According to PBEsol, the RuTa2 (105) surface (space group I4/mmm) has an E_vac − E_F of 4.2 eV.
At the r2SCAN level, Mg2N2Sr (space group P-3m1) shows a net spin moment of 0.0 Bohr magnetons per atom.
At the r2SCAN+U with the gap of HSE06, with independent particles level, O7P2V (space group P21) shows a film extinction coefficient at 248 nm of 0.59 and a refractive index n of the film at 248 nm of 1.96.
At the r2SCAN+rVV10 level, Bi3S3Se (space group P21/m) shows a net spin moment of 0.0 Bohr magnetons per atom.
At the r2SCAN level, the InPtY4 (511) surface (space group F-43m) shows a surface formation energy of 1.2 J m⁻².
At the r2SCAN+DMFT at 600 K with a fixed double counting, paramagnetic, from the conductivity under 0.5 eV level, Co3RuSc4 (space group P4/mmm) shows a plasma energy ħω_p from σ_1(ω) below 0.5 eV in dynamical mean-field theory of 4.76 eV.
At the linear response in r2SCAN level, Dy2Ge2In (space group P4/mbm) shows a dimensionless e-ph coupling constant of 0.61.
At the r2SCAN+rVV10 level, the GaY2 (103) surface (space group Pnma) shows an E_vac − E_F of 3.4 eV.
According to Boltzmann equation in r2SCAN+U, with Er's mass set to 141, CrErO6Te (space group P-31c) (temperature: 300, mass of: Er, mass: 141.0) (remark: without scattering by spins) has a b-axis κ_L at 300 K (r2SCAN+U, phonon BTE, one element's mass altered) of 13.70 W m-1 K-1 and a c-axis lattice thermal conductivity at 300 K from the Boltzmann transport equation in r2SCAN+U with the atomic mass of one element modified of 11.51 W m-1 K-1.
According to r2SCAN+rVV10, the Br2PdTe (110) surface (space group P-1) has a surface formation energy of 0.2 J m⁻².
At the r2SCAN level, CdZnSeS (space group R3m) shows a net spin moment of 0.0 Bohr magnetons per atom.
At the r2SCAN level, RhSc3Zn2 (space group Cmmm) shows a 300 K resistivity of 8-nm-wide square nanowires from r2SCAN, corrected for spin-orbit interaction where applicable of 21.4 micro-ohm cm, a Drude relaxation time at 300 K (r2SCAN, with any spin-orbit correction) of 11.4 fs, a Ziman resistivity ρ_e-ph at T = 77 K (r²SCAN plus SOC correction, if any) of 3.73 micro-ohm cm, a plasma frequency ω_p (r²SCAN, with any spin-orbit correction) of 4.35 eV, a temperature coefficient of resistivity (TCR) due to electron-phonon scattering at 300 K of 0.361 % per K and a r2SCAN electrical resistivity anisotropy ratio (max/min, including any SOC correction) of 2.29.
In the lab, Rb2WO4 (C2/m) shows a volume of 20.38 Å³/atom (diffraction). At the r2SCAN level, Rb2WO4 (rubidium tungstate) (space group C2/m) shows a V/N of 20 Å³ per atom.
According to r2SCAN, AlTaO4 (aluminum tantalate) (space group C2/m) (remark: without LO-TO splitting) has a highest Γ-point phonon frequency of 954 cm⁻¹.
According to r2SCAN, FePtZr4 (space group I422) has a bulk modulus B_0 of 124 GPa.
According to PBEsol with the coupling to phonons, Mg2O3Sc (space group Immm) has a Sommerfeld constant γ of 4.01 mJ/(mol K²).
At the Boltzmann equation in r2SCAN+U+rVV10 level, ScCrBr6 (space group P-31c) (remark: without scattering by spins) shows a lowest directional κ_L at 300 K (vdW-corrected r²SCAN+U) of 0.63 W m-1 K-1, a phonon thermal conductivity anisotropy factor at 300 K (most over least conductive direction, vdW-corrected r2SCAN+U) of 4.54 and an average lattice thermal conductivity at 300 K (dispersion-corrected r2SCAN+U) of 2.11 W m-1 K-1.
At the r2SCAN with the gap of HSE06, with independent particles level, In2Mo3O12 (space group Pbcn) shows a film extinction coefficient at 193 nm of 1.04 and a refractive index n of the film at 193 nm of 2.53.
According to r2SCAN+U+rVV10, VB2O4 (space group C2/c) has a theoretical density of 4.07 g/cm³ and an energy relative to competing phases of -33 meV/atom.
According to r2SCAN, BaGe7N10 (space group Pc) (remark: without LO-TO splitting) has a highest Γ-point phonon frequency of 981 cm⁻¹.
At the r2SCAN+rVV10 level, Pd3SbSn2 (space group Cmcm) shows a theoretical E_gap of 0.0 eV.
Measurements on Ge2Se3 (amorphous) find a shear modulus of 8.86 GPa (glass, listed for glass transition range). At the r2SCAN+rVV10 level, Ge2Se3 (space group Pnma) shows a shear modulus of 14 GPa and a Young modulus of 37 GPa.
At the r2SCAN level, Y3InN (space group Pm-3m) shows a V/N of 22 Å³ per atom.
Experimentally, ZnAs2 (P21/c) has a band gap of 1.05 eV (a direct gap, at an unstated temperature, from exciton absorption spectra) and a band gap of 0.92 eV. At the HSE06 level, monoclinic zinc diarsenide shows a theoretical min. direct gap of 0.92 eV and a theoretical E_g (with SOC) of 0.90 eV.
At the r2SCAN level, AlCd2CuS4 (space group I-4) (temperature: 300) shows a largest principal value of the r2SCAN BTE lattice thermal conductivity tensor at 300 K of 5.66 W m-1 K-1, a mean κ_lat at 300 K with no phonon–isotope scattering (r2SCAN phonon BTE) of 5.51 W m-1 K-1, a relative weight of four-phonon processes in the scattering of heat-conducting phonons at 300 K (r2SCAN Boltzmann transport) of 17.5 %, a Λ_50 at 300 K (phonon BTE, r2SCAN) of 165.9 nm, a κ_lat along the a axis at 300 K from the phonon Boltzmann equation in r2SCAN of 5.66 W m-1 K-1 and a lattice contribution to the thermal conductivity along b at 300 K (Boltzmann transport, r2SCAN meta-GGA) of 5.66 W m-1 K-1.
According to rev-vdW-DF2, chalcopyrite As2MgSn has a V/N of 28 Å³ per atom.
According to r2SCAN, from the optical spectrum, Fe5Sn2B (space group I4/mcm) has a free-carrier plasma frequency ω_p of 3.58 eV.
At the HSE06+D3 level, As4Ge2HgZn (space group I-4) shows a V/N of 23 Å³ per atom.
According to r2SCAN, with independent particles, Y2Zn17 (space group R-3m) has a film extinction coefficient at 365 nm of 3.96 and a refractive index n of the film at 365 nm of 1.95.
At the Boltzmann equation in r2SCAN+U, with Ni's mass set to 26 level, NiTi2O2(PO4)2 (space group P21/c) (temperature: 300, grain: 20, mass of: Ni, mass: 26.0) shows an average phonon linewidth-to-frequency ratio at 300 K from the r2SCAN+U Boltzmann transport equation with the mass of one element modified of 1.53 %, a κ_C/(κ_P + κ_C) at T = 300 K (phonon BTE, r2SCAN+U, mass substitution on one element) of 9.80 %, a four-phonon scattering fraction for heat-carrying phonons at 300 K (BTE, r2SCAN+U, one element's mass changed) of 10.3 % and a phonon mean free path at 50% cumulative lattice thermal conductivity at 300 K (BTE, r2SCAN+U, one element's mass changed) of 37.7 nm.
According to HSE06, Li2TiO3 (lithium metatitanate) (space group C2/m) has a theoretical E_gap of 4.7 eV.
At the r2SCAN+rVV10 level, the AlLa3O6 (221) surface (space group Cmc21) (remark: may be polar) shows a surface formation energy of 1.2 J m⁻².